DFT results

PET-MAD-S 1.6 (machine-learned potential) run on calcium oxide (space group P6_3/mmc), (0001) plane strained biaxially by +0.75% finished: mean atomic volume = 14.0 Å^3/atom [expt.: unstrained CaO (Fm-3m): volume = 13.97 Å³/atom (293 K, diffraction)]
r2SCAN+D3(BJ) run on ZrNbSe4 (space group P2/m) (remark: without LO-TO splitting) finished: highest optical phonon frequency at Γ = 283 cm^-1
PET-OMAD-S (machine-learned potential) run on Ca6SeTe3S2 (space group C2) finished: G_Hill = 30.48 GPa, VRH Young's modulus = 74.70 GPa, frequency of the highest optical mode at Γ in the computed cell = 248.5 cm^-1, Ca6SeTe5–Ca6SeS5 mixing energy (C2/m endmembers as reference) = 38.30 meV/atom, Poisson's ratio (Hill) = 0.226, longitudinal wave velocity of the polycrystalline aggregate = 4.691 km/s
r²SCAN run on TiTaGaC (space group P-3m1) finished: wavenumber of the lowest-lying optical phonon at the Brillouin zone centre (negative if imaginary) = 78.39 cm^-1
HSE run on ordered Sn0.5Ge0.5Se2 (space group P-42c) finished: theoretical band gap E_g = 1.23 eV
GGA-PBEsol run on Sb4BNAs4 (space group I-4) finished: electronic density of states near the Fermi level (within about 0.2 eV) = 0.060 states/eV per atom, G_Hill = 22.85 GPa, VRH Young's modulus = 60.33 GPa, c11 = 79.35 GPa, c12 = 34.19 GPa, c13 = 42.48 GPa
DFT-LDA run on MgPt6Ag (space group Fm-3m) finished: bulk modulus = 244 GPa
SevenNet-l3i5 (machine-learned potential) run on MnAl12 (space group Im-3) finished: wavenumber of the lowest-lying optical phonon at the Brillouin zone centre (negative if imaginary) = 142.4 cm^-1
HSE run on ScHfZr2 (space group Cmmm) finished: theoretical band gap E_g = 0.00 eV
r2SCAN+rVV10 run on YIn3Sc4Te4 (space group I4mm) (remark: doubtful: it includes the strain energy of another functional's geometry) finished: YScTe–InScTe mixing energy (P4/nmm endmembers as reference) = 68.75 meV/atom
GGA-PBEsol run on Ag3AuSn (space group Cm) finished: longitudinal wave velocity of the polycrystalline aggregate = 3.501 km/s, v_t (polycrystal) = 1.453 km/s, Θ_D (elastic) = 187.2 K
GGA-PBEsol run on PbSi3CGe3 (space group Pmm2), (100) plane strained biaxially by +3.6% (remark: without LO-TO splitting) finished: highest optical phonon frequency at Γ = 685 cm^-1